DFT results

compound & space group & system & theory & remark & result & measured \\
\hline
Hg7 S1 Se1 Te5 & No. 8 & - & WC & - & atomic volume 31 Å³/atom & - \\
KIrMnAs2 & I-4m2 & - & PBEsol & - & atomic volume 20 Å³/atom & - \\
KCoF3 & P4/mmm & -3% uniaxial strain along [100] & AM05 & - & electronic density of states near the Fermi level (within about 0.4 eV) 0.691 states/eV per atom; maximum site-projected spin moment 2.618 μ_B; strain energy per atom 3.364 meV/atom; uniaxial stress (+ tensile, − compressive) -3.496 GPa & unstrained KCoF3 (P4/mmm): ordered moment = 3.33 μB (powder, for Co, neutron diffraction) \\
CdZnSn2O6 & R3 & +1% biaxial strain in the (0001) plane & PBE & - & atomic volume 13 Å³/atom & - \\
ordered TaGa$_{0.5}$Al$_{0.5}$ & Pmmm, no. 47 & (001) plane strained biaxially by -2.25% & PBEsol & - & calculated band gap E$_g$ 0.0 eV & - \\
AuCsBr₂Cl & Cm & ε_biax = +1% in the (100) plane & HSE06@PBE & - & calculated lowest direct band-gap energy E$_{dir}$ 0.807 eV & - \\
ordered Sn$_{0.75}$Ge$_{0.25}$Se & P4/mmm, no. 123 & - & HSE06 & - & calculated band gap E$_g$ 0.0 eV & - \\
zinc blende gallium nitride & - & (001) plane strained biaxially by -0.75% & PBE & - & static dielectric constant 11 & unstrained GaN (zincblende, F-43m): static permittivity = 9.3 \\
calcite-type nickel carbonate & - & - & r2SCAN & not the ground state & magnetization M 0.4 μB per atom & - \\
rutile GeO2 & P42/mnm & +3% biaxial strain in the (001) plane & GW (G₀W₀@PBE) & - & calculated lowest direct band-gap energy E$_{dir}$ 2.820 eV & unstrained GeO2 (rutile, P42/mnm): band gap = 4.68 eV (10 K, optical absorption) \\
Ta2Co & I4/mcm & -1% biaxial strain in the (001) plane & EAM (force field) & - & atomic volume 16 Å³/atom & unstrained Ta2Co (I4/mcm): volume = 15.49 Å³/atom (diffraction) \\
Na2Ti2Sb2O & I4/mmm & +2.4% biaxial strain in the (110) plane & PBE & - & electronic density of states near the Fermi level (within about 0.2 eV) 0.508 states/eV per atom; spin polarization near E$_F$ -3.25 %; maximum site-projected spin moment 0.159 μ_B; strain energy per atom 5.084 meV/atom; avg. in-plane stress (+ = tension) 1.789 GPa & - \\
BiSbTe3 & - & sheet, -1% biaxial strain in its plane & PBE & - & orientationally averaged effective hole mass (harmonic average) 0.258 mₑ & - \\
Mo$_2$Co$_2$NiSi$_4$ (molybdenum cobalt nickel silicide) & P3m1, no. 156 & (0001) plane strained biaxially by +3% & PBEsol & - & lattice parameter a 3.858 angstrom; unit-cell parameter c 9.631 angstrom; crystallographic density D$_x$ 6.429 g/cm^3; mean NN distance 2.325 angstrom; minimum distance from Si to its nearest neighbors 2.257 angstrom; longest Si–X distance (X = first-shell neighbor) 2.749 angstrom & - \\
MnFeCo$_3$Pt$_3$ intermetallic & R$\bar{3}$m, no. 166 & - & r2SCAN & - & electronic density of states near the Fermi level (within about 0.2 eV) 0.705 states/eV per atom; spin polarization near E$_F$ -51.72 %; maximum site-projected spin moment 3.626 μ_B & - \\
In$_2$Al$_4$N$_5$P & P3m1, no. 156 & - & rev-vdW-DF2 & - & E$_{form}$ -0.8 eV per atom & - \\